Calculated properties

According to hybrid DFT (HSE06), CuB2O4 (space group I-42d) has a formation enthalpy of -2.07 eV atom⁻¹.
At the B3LYP level, AlB2-type manganese diboride (space group P6/mmm) shows a formation enthalpy of -0.18 eV atom⁻¹. In experiments on it, the formation enthalpy is -63.3 kJ/mol (298 K, solution calorimetry).
At the DFT (r2SCAN) level, orthorhombic cesium lead bromide (space group Pnma) shows a computed bandgap energy of 2.41 eV.
According to SCAN, rutile manganese(II) fluoride (space group P4_2/mnm) has an a-axis length of 4.847 angstrom and a lattice constant c of 3.290 angstrom. As measured, MnF2 (P42/mnm) has a = 4.87, c = 3.28 Å (rutile).
According to r²SCAN+D4, A15 vanadium-gallium has a spin contribution to the V magnetic moment of 1.16 μB.
According to hybrid DFT (HSE06), KAg2SbS3 (space group P-1) has a computed bandgap energy of 2.68 eV.
At the r²SCAN+rVV10 level, indium arsenide shows a volume per atom of 28.1 Å³/atom. In experiments on InAs (F-43m), the volume is 27.79 Å³/atom (diffraction).
At the SCAN level, HoIr (space group Pm-3m) (remark: 4f moments left out) shows a magnetic moment per atom of 0.05 Bohr magnetons per atom.
According to PBE+D3, antifluorite beryllium carbide has a volume per atom of 6.5 Å³/atom. Measurements on it find a volume of 6.77 Å³/atom (diffraction).
At the RPBE level, Fe2CoGa (space group F-43m) shows a spin contribution to the Fe magnetic moment of 2.62 μB and a spin contribution to the Co magnetic moment of 1.26 μB.
At the PBE0 level, rock-salt SmS (space group Fm-3m) (4f electrons in the valence) shows an a-axis length of 5.985 angstrom. Measurements on SmS (Fm-3m) find a = 5.97 Å (rocksalt, semiconducting phase).
At the AM05 level, β-magnesium silicide shows a v_L of 7.64 km s⁻¹, a shear wave velocity of 4.82 km s⁻¹ and a Debye temperature T_D of 571 K. In experiments on it, the Debye temperature is 450 K (300 K).